With PET-MAD-S 1.6 (machine-learned potential), we obtain for sphalerite-type CdTe (remark: without LO-TO splitting) a highest zone-center phonon frequency of 131 cm-1. As measured, it has a highest zone-centre phonon of 141 cm⁻¹ (Raman scattering).